First-principles data

We ran PBE on ordered Hf0.5Ti0.5Ge (space group Pmma, No. 51) (under uniaxial strain of -3.6% in the [001] direction) and found that its cell volume per atom is 17.6 Å3/atom.
We ran PBEsol on Na5NiSN2 (space group P4/mmm) and found that its cell volume per atom is 19.5 Å3/atom.
When PbGeSi2O8 (space group C2, No. 5) is calculated with SevenNet-l3i5+D3(BJ) (machine-learned potential), the cell volume per atom is 14.9 Å3/atom.
We ran PBE on Ti2CO2 (space group I-4m2, No. 119) (pressurized to 3 GPa) and found that its cell volume per atom is 12.6 Å3/atom.
When HfV3Si8 (space group Amm2) (-1.5% uniaxial strain along [001]) is calculated with PBE, the cell volume per atom is 13.9 Å3/atom.
When AlGa4InAs6 (space group P3m1, No. 156) is calculated with PBE, the cell volume per atom is 24.7 Å3/atom.
We ran LDA on Bi4GaCdSr2 (space group I-4m2, No. 119) and found that its cell volume per atom is 28.3 Å3/atom.
When Sc2In2AlN5 (space group Cm) is calculated with PBEsol, the cell volume per atom is 11.2 Å3/atom.
When Pt3FeCo4 (space group I4/mmm, No. 139) ((001) biaxial strain, ε = +3%) is calculated with PBE, the cell volume per atom is 13.3 Å3/atom.
We ran PBE on Sr2SnTiO6 (space group P4mm) and found that its cell volume per atom is 13.2 Å3/atom.
When L12 NbRu3 (space group Pm-3m) is calculated with r2SCAN+rVV10, the cell volume per atom is 14.6 Å3/atom.
We ran Stillinger-Weber (force field) on ordered HgS0.75Te0.25 (space group P-4m2, No. 115) (ordered P-4m2 structure) and found that its cell volume per atom is 27.0 Å3/atom.
In the lab, SiC (R3m) shows a volume of 10.33 Å³/atom (diffraction). When SiC (space group P-6m2) is calculated with LDA, the cell volume per atom is 8.9 Å3/atom.
We ran PBE on Co17Ba5Si8 (space group Amm2, No. 38) and found that its cell volume per atom is 15.8 Å3/atom.
When TaNbP2 (space group C2) is calculated with PBEsol, the cell volume per atom is 15.5 Å3/atom.
In experiments on TiO2 (P42/mnm), the volume is 10.41 Å³/atom (diffraction). We ran SevenNet-l3i5 (machine-learned potential) on TiO2 (titanium(IV) oxide) (space group P4_2/nmc, No. 137) and found that its cell volume per atom is 10.2 Å3/atom.